crystal & space group & lab value & method & remark & magnetic moment [μB/atom] \\
\hline
Nb8O9N7 & P1 & - & r²SCAN & - & 0.00 \\
Sb2Se3 & P2_1/c & - & HSE06+D3 & - & 0.00 \\
ordered BeSe0.5S0.5 & I-42d & - & HSE06+D3 & - & 0.00 \\
Sr3Mg3Al8 & Immm & - & r²SCAN & - & 0.00 \\
CsBaPtAu & Pmmn & - & r²SCAN & - & 0.00 \\
RbRu2O6 & P6_3/mcm & - & r²SCAN & - & 0.00 \\
Sn4W4O17 & P1 & - & r²SCAN+U & - & 0.00 \\
Ca3HgO2(O2)2 & C2 & - & r²SCAN & - & 0.00 \\
FrLi3Al8Sb4Te8 & P1 & - & r²SCAN+D4 & - & 0.00 \\
CaCu2(BO3)2 & I-42m & - & r²SCAN & - & 0.00 \\
PtMo15O47 & P1 & - & r²SCAN & - & 0.00 \\
Ti6Si8TeS & Imm2 & - & r²SCAN & - & 0.00 \\
ZrPtGe & Pnma & - & r²SCAN & - & 0.00 \\
PbS2 & I4/mcm & - & rev-vdW-DF2 & - & 0.00 \\
RbKSn2 & I41/acd & - & r²SCAN+rVV10 & - & 0.00 \\
Cu11O12 & C2/m & - & r²SCAN+U+rVV10 & the magnetic order is undecided & 0.00 \\
LiPt2Al4 & R-3m & - & r²SCAN & - & 0.00 \\
ordered Mg0.75Cd0.25Te & Pmn2_1 & - & HSE06+D3 & - & 0.00 \\
CsCl-type TiTc & - & - & r²SCAN & - & 0.00 \\
LuCo15Ga16 & Fm-3m & - & r²SCAN & - & 0.06 \\
Cu2WTe2Se2 & Fmm2 & - & r²SCAN & - & 0.00 \\
TaVO4 & I-4m2 & - & HSE06 & - & 0.00 \\
Pt7Au3Se20 & C2/m & - & r²SCAN+rVV10 & - & 0.00 \\
Fe3Sn & R-3m & Fe3Sn (P63/mmc): saturation moment per atom = 1.7 μB (single crystal, 2 K, SQUID magnetometry) & r²SCAN & - & 1.99 \\